Calculated properties

r2SCAN+rVV10 predicts that Cs4La3YS8 in R-3m has an energy above the convex hull of 10 meV per atom, an atomization energy per atom of 4.98 eV per atom and a crystallographic density Dx of 4.28 g/cm3. DFT (r2SCAN) predicts that Ni5Al3Si2 in Cmcm has an imaginary part of the dielectric constant due to interband transitions at 3 eV of 11 and an imaginary part of the dielectric constant due to interband transitions at 5 eV of 12. DFT (r2SCAN) gives Y4CuSe3 in Cmmm a bulk modulus (K) of 73.2 GPa. r2SCAN+rVV10 gives PtSnBi3 in C2/m a number of 6s electrons per bismuth atom in filled states of 1.9, a centre of gravity of the occupied Bi 6s states with respect to the Fermi energy of -10.90 eV, a number of 6p electrons per bismuth atom in filled states of 3.1 and a centre of gravity of the occupied Bi 6p states with respect to the Fermi energy of -2.93 eV. DFT (r2SCAN) gives Al2 Au5 Pd5 in C2/m a cell volume per atom of 15.8 Å3/atom. DFT (r2SCAN) predicts that Sc2Zr2N3 in C2/m has a width of the hyperbolic region of 0.00 eV and a mean ε2 over 800–2500 nm (interband only, no Drude term) of 24. r2SCAN+rVV10 shifted to the HSE06 gap gives Mg2 S1 Te1 in R3m a refractive index extrapolated to infinite wavelength of 2.16, a high-frequency dielectric constant ε∞ of 4.68, a 589 nm refractive index of 2.27, a long-wavelength refractive-index anisotropy of 0.012, a birefringence Δn at 589 nm of 0.011 and a direct optical absorption onset E_onset at 1 μm⁻¹ of 3.42 eV. DFT (r2SCAN) gives P2 Ta1 Ti2 in P4/mbm a cell volume per atom of 14.6 Å3/atom. DFT (r2SCAN) predicts that B2 Fe1 Hf2 in Cmmm has a cell volume per atom of 12.3 Å3/atom. hybrid DFT (HSE06) predicts that Al3 F12 Na1 Rb2 in R-3m has a calculated direct band gap of 9.20 eV and a calculated Eg (with SOC) of 9.13 eV. r2SCAN+U shifted to the HSE06 gap predicts that Ac1 Ce2 O8 U1 in Pmmm has a refractive index at 589 nm for light polarized along a of 2.38, a n (E ∥ b, λ = 589 nm) of 2.52 and an index of refraction along c at a wavelength of 589 nm of 2.57. r2SCAN shifted to the HSE06 gap predicts that Ba4Pt3O9 in P1 has a direct optical absorption onset E_onset at 1 μm⁻¹ of 3.58 eV, a calculated onset energy in excess of the band gap Eg of 0.25 eV, a direct optical absorption onset E_onset at 10 μm⁻¹ of 4.05 eV, a direct contribution to the absorption coefficient at 589 nm of 0.00 per μm and an ideal solar cell efficiency for a 0.5 μm thick absorber with direct absorption only of 1.0 %. DFT (r2SCAN) predicts that SrMoO3(HAsO4)·H2O in C2/c has an elastic stiffness constant C46 of -8.0 GPa. DFT (r2SCAN) gives Ga1 Ge3 Ir4 Sr2 in P-4m2 a Bader volume averaged over Sr sites of 16.9 Å3, a Bader volume averaged over Ir sites of 23.4 Å3, a Bader volume averaged over Ga sites of 13.7 Å3 and a Bader volume averaged over Ge sites of 15.5 Å3. DFT (r2SCAN) gives Al1 Pd1 Pt2 in Fmmm an imaginary part of the dielectric constant due to interband transitions at 0.5 eV of 66, an imaginary part of the dielectric constant due to interband transitions at 0.75 eV of 56, an imaginary part of the dielectric constant due to interband transitions at 1 eV of 27, an imaginary part of the dielectric constant due to interband transitions at 1.25 eV of 24, an imaginary part of the dielectric constant due to interband transitions at 1.5 eV of 25 and an imaginary part of the dielectric constant due to interband transitions at 2 eV of 34. DFT (r2SCAN) predicts that Ge3 Ir6 Si1 Sr1 in P-6m2 has a ΔHf of -0.56 eV per atom. r2SCAN+rVV10 shifted to the HSE06 gap gives K2CeCdS4 in P2/m a calculated onset energy in excess of the band gap Eg of 0.36 eV, a direct optical absorption onset E_onset at 10 μm⁻¹ of 2.57 eV, a direct contribution to the absorption coefficient at 589 nm of 0.00 per μm and an ideal solar cell efficiency for a 0.5 μm thick absorber with direct absorption only of 14.3 %. DFT (r2SCAN) gives Mo1 Zr3 in Imm2 a Bader volume averaged over Zr sites of 19.2 Å3 and a Bader volume averaged over Mo sites of 26.9 Å3. r2SCAN+rVV10 predicts that Ag2 Ga1 Ge1 Se4 in I-4 has a λ_dip (reflectance) of 720 nm and a reflectance R(λ_dip) of 21 %. hybrid DFT (HSE06) predicts that Ba3 Mg1 O6 Pb2 in P-3m1 has a calculated direct band gap of 3.26 eV, a calculated Eg (with SOC) of 2.87 eV and a calculated min. direct gap (incl. SOC) of 3.11 eV. DFT (r2SCAN) predicts that Am1 F7 Si1 in P21 has a cell volume per atom of 13.2 Å3/atom. DFT (r2SCAN) gives Ga4Al2Bi in C2/m a total DOS at the Fermi energy calculated with SOC of 0.39 per eV per atom. In the lab, CH3CeO7S (P41) shows a volume of 11.09 Å³/atom (296 K, diffraction). r2SCAN+U predicts that CH3CeO7S in P41 has a cell volume per atom of 11.1 Å3/atom. DFT (r2SCAN) predicts that Pb2Cu(AsO4)2 in C2/m has a DOS effective mass md* of the conduction band of 7.3 mₑ, an effective density of states for electrons at T = 300 K of 5e+20 cm⁻³, an energy distance to the next-lowest conduction band with the same spin orientation of 1.77 eV, a hole mass of 6.3 mₑ, a valence band DOS mass of 7.7 mₑ and an effective density of states at the valence band edge at 300 K of 5.4e+20 cm⁻³. r2SCAN+rVV10 gives H4 N1 Te2 in I-42m a bare intraband plasma frequency ħω_p of 6.71 eV, a lowest unscreened intraband plasma energy over electric-field directions of 0.29 eV, an energy of the lowest plasmon mode of 3.97 eV, a width of the transparency window above the plasmon of 0.17 eV, a plasmonic FOM (−Re ε/Im ε) at 633 nm of 11 and a solar absorptivity of the opaque material of 32 %. r2SCAN+rVV10 gives RbMnAs in P4/nmm a net magnetization of 0.00 Bohr magnetons per atom. DFT (r2SCAN) gives Cu3 Pd1 Sn4 Sr2 in P-4m2 an avg. Bader charge (Sr) of 1.40 e, an avg. Bader charge (Pd) of -0.83 e, an avg. Bader charge (Cu) of -0.41 e and an avg. Bader charge (Sn) of -0.19 e. r2SCAN+rVV10 gives Ba1 Cl9 Mg2 Rb3 in P-3m1 a magnitude of CQ(Mg) of 0.368 MHz and a highest Mg NQR frequency of 0.111 MHz. DFT (r2SCAN) gives Ge3 La1 Ti1 in P63/mmc a number of 4s electrons per germanium atom in filled states of 1.4, a centre of gravity of the occupied Ge 4s states with respect to the Fermi energy of -8.75 eV, a number of 4p electrons per germanium atom in filled states of 2.8 and a centre of gravity of the occupied Ge 4p states with respect to the Fermi energy of -2.95 eV. r2SCAN+rVV10 gives Ce3 Cr1 Rb3 Se8 in R-3m a rubidium electric field gradient (Vzz) of -5.80 ×10²¹ V/m², an EFG asymmetry parameter η at the Rb site of 0.12, a magnitude of CQ(Rb) of 18.7 MHz, a highest Rb NQR frequency of 9.39 MHz, a chromium electric field gradient (Vzz) of -0.95 ×10²¹ V/m² and an EFG asymmetry parameter η at the Cr site of 0.00. r2SCAN+U gives Ag6 Co1 F12 in P-1 a net magnetization of 0.05 Bohr magnetons per atom. r2SCAN+rVV10 predicts that Au1 Bi2 Te1 in R-3m has a ρ × λ (worst axis) of 9.70 ×10⁻¹⁶ Ω m².